Formula	Space group	System	Functional	Remark	Result	measured
Au₅SnSb	P4/mmm, no. 123	-	HSE06	-	calculated energy band gap 0.0 eV	-
RbZnCO3F	P-6m2	-	r2SCAN	-	formation energy per atom -1.8 eV per atom	-
TiNb₃C₄	Pmm2, no. 25	-	vdW-DF3-opt1	-	average DOS within approximately ±0.2 eV of the Fermi level 0.462 states/eV per atom	-
ZrTiS₄	P2/m, no. 10	+3% biaxial strain parallel to (100), zero out-of-plane strain	HSE06+D3	-	mean nearest-neighbour (NN) spacing 2.470 Å; minimum distance from Ti to its nearest neighbors 2.446 Å; first-shell Ti bond distance (max.) 2.463 Å	-
Rb₃PoF	Pm3̄m, no. 221	-	PET-MAD-S 1.6 (machine-learned potential)	-	polycrystalline longitudinal sound velocity 2.723 km s⁻¹; transverse acoustic velocity vT in polycrystalline form 1.566 km s⁻¹; θD from elastic constants 158.7 K	-
AlSCl	R3m, no. 160	+0.8% [112̄0] uniaxial strain	HSE06+D3	-	unit cell dimension a 3.626 Å; lattice parameter c 18.83 Å; volumetric mass density 2.184 g/cc; mean nearest-neighbour (NN) spacing 2.150 Å; minimum distance from Al to its nearest neighbors 2.076 Å; first-shell Al bond distance (max.) 2.305 Å	unstrained AlSCl (orthorhombic): density 1.87 g/cm³
chalcopyrite AgGaS₂	-	under biaxial strain of -1.6% in the (110) plane	PBEsol	-	electron effective mass m* 0.14 m_e	-
Si₃Ge₅O₁₆	P1, no. 1	under 3 GPa pressure	r2SCAN	-	first-shell Si bond distance (max.) 1.633 Å; volumetric change -3.637 %	-
Fe4GaAl5	P4/mmm	spins ferromagnetic	PBEsol	-	magnetic moment per atom 0.1 Bohr magnetons per atom	-
LiTaS₃	Pnma, no. 62	+3% biaxial strain parallel to (010), zero out-of-plane strain	r2SCAN	-	direction-averaged hole mass mh (harmonic mean) 1.446 m_e	-
TaTi₂Se₆	C2/m, no. 12	cell parameters taken from TaSn₂Se₆	r²SCAN+D3(BJ)	-	mean nearest-neighbour (NN) spacing 2.592 Å; mean bond length between the Ti site and its 6 nearest neighbours 2.633 Å	-
XeC₂O₄F₂	C2/m, no. 12	under biaxial strain of -1.5% in the (100) plane	HSE06+D3(BJ)	-	electron effective mass m* 2.21 m_e	-
TiP2O6F2	P-3m1	-	vdW-DF-cx	-	calculated energy band gap 2.4 eV	-
LiNCO	R3m	-	mBJ	-	electron effective mass m* 0.72 m_e	-
La₃O	P6₃22, no. 182	-	PBEsol+U	-	average DOS within approximately ±0.2 eV of the Fermi level 1.188 states/eV per atom	-
double perovskite Ca₂CoTeO₆	-	magnetic moments reversed on every other (001) plane	N12	-	highest spin magnetic moment among all atomic sites 2.463 μ_B	Ca2CoTeO6 (P21/c): ordered moment 2.37 μB (for Co, 2.2 K, neutron powder diffraction)
Hf2ZrTaW4Si4	Amm2	-	r2SCAN	-	volume 16 Å^3/atom	-
BaVCl₆	R3̄, no. 148	spin spiral with a rotation angle of 120°	PBEsol	-	highest spin magnetic moment among all atomic sites 0.992 μ_B; ΔE vs. the state converged from a ferromagnetic initial guess 31.51 meV per V atom	-
C18H12F4	P-1	-2% uniaxial strain along [010]	GLLB-SC	-	calculated energy band gap 2.5 eV	-
FeCo₂Ir₂ZnGa₂	P4̄m2, no. 115	-	MACE-MPA-0 (machine-learned potential)	-	ΔE vs. P4mm order -10.05 meV per atom	-
Sc₂AuIn₈	P4/mmm, no. 123	-	MACE-MPA-0 (machine-learned potential)	without LO-TO splitting	highest phonon wavenumber at q = 0 (without LO–TO splitting) 162 cm⁻¹	-
CrMg₂AuN	P4/mmm, no. 123	-	PET-OMat-S (machine-learned potential)	not the ground state	lowest ω_opt(Γ) (< 0 if imaginary) 80.97 cm⁻¹	-
LaBiIn₂O₆	Pmn2₁, no. 31	-	PBEsol	-	volume 14 Å^3/atom	-
NbW₂Se₂Te₄	P3m1, no. 156	-	optPBE-vdW	-	average DOS within approximately ±0.2 eV of the Fermi level 0.506 states/eV per atom	-
RbBeP	P63/mmc	-	HSE06	-	calculated minimum vertical band gap 1.675 eV; shear modulus (VRH average) 35.15 GPa; E_VRH 84.20 GPa; stiffness matrix element C11 128.0 GPa; stiffness matrix element C12 28.39 GPa; stiffness matrix element C13 7.70 GPa	-
Ti₃Hf₃C₄	P3m1, no. 156	-	r2SCAN	-	volume 14 Å^3/atom	-
Hf4WSe8Te2	P3m1	-	rev-vdW-DF2	-	volume 25 Å^3/atom	-
Sr₂TeCl₂	R3̄m, no. 166	-	rev-vdW-DF2	-	formation energy per atom -2.3 eV per atom	-
Pt5Ag	P4/mmm	+1.6% biaxial strain in the (100) plane	PBEsol	-	volume 16 Å^3/atom	-
LaSm₃N₄	Pm3̄m, no. 221	-1.2% [110] uniaxial strain	r2SCAN	-	volume 17 Å^3/atom	-
LiMgPdSn-type CrFeCoGe	-	under biaxial strain of -1.6% in the (001) plane	PBEsol	-	volumetric mass density 8.920 g/cc; mean nearest-neighbour (NN) spacing 2.438 Å; minimum distance from Co to its nearest neighbors 2.438 Å; first-shell Co bond distance (max.) 2.438 Å; ε⊥ (normal to the (001) plane) 2.787 %	-
LaIr₂In₂	I4/mmm, no. 139	-	optB86b-vdW	doubtful: it includes the strain energy of another functional's geometry	formation energy per atom -0.3 eV per atom	-